First-principles data

formula	symmetry	system	experiment	functional	cell volume per atom [Å³ per atom]
Ca2Cd3Cu2	C2/m	+0.8% biaxial strain in the (001) plane	-	PBEsol	21.2
Hf3SiO	Cmcm	-	-	r2SCAN	15.7
ordered In0.5Al0.5P	P-4m2	under uniaxial strain of +1% in the [001] direction	-	r2SCAN	23.0
ordered Ge0.5Sn0.5HfC	I-4m2	-	-	HSE06	19.0
Sr4PbO5	I4	-	-	PBEsol	17.0
C5H3ClN2O2	P1	-	volume 11.50 Å³/atom (100 K, diffraction)	r2SCAN+D4	11.3
Ir2AgPt3Ni2Al8	Amm2	-	-	MACE-MPA-0 (machine-learned potential)	14.0
MgCdGe2As4	C2	C2 order	-	r2SCAN	24.9
CClN	I4mm	-	CClN (Pmmn): volume 21.63 Å³/atom (diffraction)	r2SCAN+D3(BJ)	23.4
YbPtAs	P-62m	pressurized to 6 GPa	-	PBEsol	17.4
ordered Cd0.75Zn0.25S0.5Te0.5	Pm	-	-	r2SCAN	28.5
HNiOF	R3m	all spins aligned parallel	-	PBEsol	9.3